Computed values

| Compound | Space group | Case | Theory | Result | experiment |
|---|---|---|---|---|---|
| W2Mo2S3Se5 | P3m1, #156 | +1.6% biaxial strain in the (0001) plane, other dimensions held | PET-OMAD-S+D3(BJ) (machine-learned potential) | E_strained − E_unstrained 7.852 meV/atom; mean in-plane stress σ∥ (positive = tensile) 4.262 GPa | - |
| Zr2Br3Cl5 | P1, #1 | +1% biaxial strain in the (001) plane | HSE06 | computed Eg 4.23 eV | - |
| InAlO3 | P63/mmc, #194 | at 4.5 GPa | LDA | cell volume per atom 10.5 Å³ per atom | - |
| Ag2ClF | P4/mmm, #123 | - | SevenNet-l3i5 (machine-learned potential) | elastic stiffness constant C44 1.52 GPa; Poisson's ratio νH in the Hill approximation 0.456; longitudinal sound velocity vl (polycrystalline) 2.954 km s⁻¹; shear sound speed (polycrystalline) 0.837 km s⁻¹; θD from the mean sound velocity 106.3 K | - |
| RuCo2NiSi8 | C2/m, #12 | +1% biaxial strain in the (100) plane | PBEsol | average DOS within approximately ±0.4 eV of the Fermi level 0.369 states/eV per atom; E_strained − E_unstrained 2.247 meV/atom; mean in-plane stress σ∥ (positive = tensile) 2.869 GPa | - |
| MoVN2 | P-6m2, #187 | - | rSCAN | average DOS within approximately ±0.2 eV of the Fermi level 0.416 states/eV per atom; average Fermi velocity 3.643 10⁵ m/s | - |
| L12 AuPd3 | - | - | WC | cell volume per atom 15.3 Å³ per atom | - |
| brucite-type H2CdO2 | - | - | GW (G0W0 from PBE) | computed Eg 3.44 eV | H2CdO2 (P-3m1): band gap = 4.45 eV (nanostructure, 40 nm, optical absorption) |